trigonal Ga2NP [P3m1]
functional: GGA-PBEsol
lowest optical phonon at the zone centre (negative if imaginary): 88.96 cm⁻¹

SnGeO4 [P21/c], +1% biaxial strain in the (001) plane, other dimensions held
functional: GLLB-SC
computed smallest direct gap: 2.745 eV

EuCO3 [R3m]
functional: GGA-PBE
density: 5.328 g/cm³
mean distance to the nearest neighbour: 1.551 Å
lattice constant a: 5.147 Å
lattice constant c: 8.640 Å
mean distance from the Eu site to its 9 nearest neighbours: 2.684 Å

gray tin (Sn)
functional: GGA-PBE
remark: without LO-TO splitting
highest zone-center phonon: 174 cm⁻¹
measured: Sn (diamond cubic (alpha-Sn), Fd-3m): highest zone-centre phonon 198 cm⁻¹ (film, 300 K, Raman spectroscopy)

orthorhombic Zr2SrBaO6 [Pmm2]
functional: PBE0@PBE
computed smallest direct gap: 6.123 eV

tetragonal SnTiSr2O6 [P4mm]
functional: GGA-PBEsol
remark: doubtful: it includes the strain energy of another functional's geometry
formation energy: -2.76 eV per atom

SrGa2 [P6/mmm]
functional: r2SCAN meta-GGA
density of states within about 0.2 eV of the Fermi level: 0.398 states/eV per atom
mean Fermi velocity: 5.677 10⁵ m/s

trigonal NaK3S2O8 [P-3m1]
functional: GGA-PBEsol
electron effective mass: 0.51 electron masses

monoclinic NbTaO5 [P21/m]
functional: GGA-PBEsol
hole mass (harmonic mean over directions): 2.107 m_e

monoclinic Zn3CdSO3 [Pm], +1.5% biaxial strain in the (001) plane, other dimensions held
functional: PET-OMat-S (machine-learned potential)
lowest optical phonon at the zone centre (negative if imaginary): 45.05 cm⁻¹

orthorhombic CuRu [Cmmm]
functional: GGA-PBEsol
density: 10.69 g/cm³
mean distance to the nearest neighbour: 2.551 Å
lattice constant a: 2.693 Å
lattice constant b: 4.333 Å
lattice constant c: 4.381 Å
mean distance from the Ru site to its 14 nearest neighbours: 2.729 Å

orthorhombic TaTi [Cmmm]
functional: GGA-PBE
density of states within about 0.2 eV of the Fermi level: 1.821 states/eV per atom
mean Fermi velocity: 3.463 10⁵ m/s
energy relative to the P-6m2 structure: -84.35 meV/atom